Computed values

Task: estimate the DFT-r2SCAN result for titanite-type CaGe₂O₅ (C2/c) (-1% biaxial strain in the (001) plane).
Answer: average volume per atom 11.2 Å³ per atom
Experiment gives unstrained CaGe2O5 (P1) a volume of 11.28 Å³/atom (diffraction).

Q: What does DFT (LDA) give for Ta₂CrIr (P4/mmm) (at 8 GPa)?
A: The average volume per atom is 14.4 Å³ per atom.

Task: estimate the vdW-DF-C09 result for NiAs-type magnesium selenide (+3% biaxial strain in the (0001) plane).
Answer: average volume per atom 21.7 Å³ per atom

Task: estimate the SCAN+rVV10 result for ScAl₂BN₄ (Pm).
Answer: average volume per atom 10.2 Å³ per atom

Q: What does MACE-MPA-0 (machine-learned potential) give for Mg₃IrAu₂ (P4/mmm)?
A: The average volume per atom is 16.9 Å³ per atom.

Q: What does DFT-PBEsol give for AuCuAl₂O₄ (P-6m2) (at 4 GPa)?
A: The average volume per atom is 10.3 Å³ per atom.

Q: What does DFT-r2SCAN give for In₃Al₂As₃Sb₂ (R3m) (+3% biaxial strain in the (10-10) plane)?
A: The average volume per atom is 29.9 Å³ per atom.

Task: estimate the DFT-PBEsol result for trigonal BaSi2 (P-3m1).
Answer: average volume per atom 24.4 Å³ per atom
Measurements on BaSi2 (P-3m1) find a volume of 25.20 Å³/atom (diffraction).

Q: What does HISS give for LiIn₃ (I4/mmm)?
A: The average volume per atom is 23.1 Å³ per atom.

Task: estimate the MACE-MPA-0 (machine-learned potential) result for ZrCu₄Sn (F-43m).
Answer: average volume per atom 15.0 Å³ per atom

Q: What does DFT-HSE06 give for CoN (F-43m) (-1.5% uniaxial strain along [110])?
A: The average volume per atom is 9.2 Å³ per atom.

Q: What does DFT-HSE06 give for PtNiCuAl₃ (Amm2)?
A: The average volume per atom is 13.5 Å³ per atom.

Task: estimate the DFT-HSE06 result for Ti₂V₂GeSi (P4mm).
Answer: average volume per atom 14.5 Å³ per atom

Q: What does r2SCAN+D4 give for corundum-type diindium trisulfide?
A: The average volume per atom is 22.1 Å³ per atom.
In experiments on it, the volume is 21.83 Å³/atom (diffraction).

Q: What does DFT-HSE06 give for Au₂B (Pnnm)?
A: The average volume per atom is 15.5 Å³ per atom.

Task: estimate the DFT-r2SCAN result for LiMgAs (F-43m).
Answer: average volume per atom 19.5 Å³ per atom